First-principles data

HSE12s run on Mg3 S2 Se1 (space group Immm, no. 71), (1 0 0)-oriented surface, 7.4 Å thick finished: computed minimum vertical band gap = 2.594 eV
r²SCAN+rVV10 run on GaBr2 (digallium tetrabromide), (001)-cut slab, ~10 Å thick finished: computed minimum vertical band gap = 3.393 eV
r²SCAN+D3(BJ) run on WSTe (space group Imm2), sheet, 1 layer finished: computed minimum vertical band gap = 1.372 eV
LDA run on Cs2 Sn1 Te4 Zn1 (space group I-42m, no. 121), (1 0 0)-oriented surface, 13.5 Å thick finished: computed minimum vertical band gap = 1.150 eV
HSE06 run on CsGaBr4 (space group Pnma), (100) surface, 12.2 Å film finished: computed minimum vertical band gap = 4.871 eV
BEEF-vdW run on As4 Ba2 In2 Sr1 (space group C2/m, no. 12), (0 1 0)-oriented surface, 8.7 Å thick (remark: doubtful: the gap is so narrow that the bands may be crossed or inverted) finished: computed minimum vertical band gap = 0.134 eV
HISS run on Lu2 S2 Te1 (space group Immm, no. 71), (0 1 0)-oriented surface, 10.4 Å thick finished: computed minimum vertical band gap = 3.188 eV
HSE06 run on Ag1 Ba1 F1 S1 (space group P4/nmm, no. 129) finished: computed minimum vertical band gap = 2.501 eV
r²SCAN+rVV10 run on N1 O1 Ta1 (space group I4_1md, no. 109) finished: computed minimum vertical band gap = 2.326 eV [measured: N1 O1 Ta1 (C2/m): smallest direct gap = 2.59 eV (powder, optical)]
r²SCAN+rVV10 run on NaN3 (space group R-3m), (10-10) surface, 10.5 Å film finished: computed minimum vertical band gap = 1.794 eV
HSE03 run on AgBO2 (silver metaborate) (space group C2/c, no. 15), (0 0 1)-oriented surface, 11.4 Å thick finished: computed minimum vertical band gap = 3.179 eV
HSE06 run on Ag2 S4 Sn1 Ti1 (space group Pmn2_1, no. 31) finished: computed minimum vertical band gap = 1.861 eV
r2SCAN run on Ba1 H4 Mg1 (space group Cmcm, no. 63), (1 1 0)-oriented surface, 7.9 Å thick finished: computed minimum vertical band gap = 2.817 eV
HSE06 run on Be3 O4 Zn1 (space group I-42m, no. 121), (1 0 0)-oriented surface, 6.0 Å thick finished: computed minimum vertical band gap = 1.735 eV
HISS run on Ga1 In7 Se8 (space group R3m, no. 160), nanosheet, 1L finished: computed minimum vertical band gap = 2.720 eV
r2SCAN run on Ga3 In1 P3 Sb1 (space group P3m1, no. 156), (11-20)-oriented surface, 8.1 Å thick finished: computed minimum vertical band gap = 1.693 eV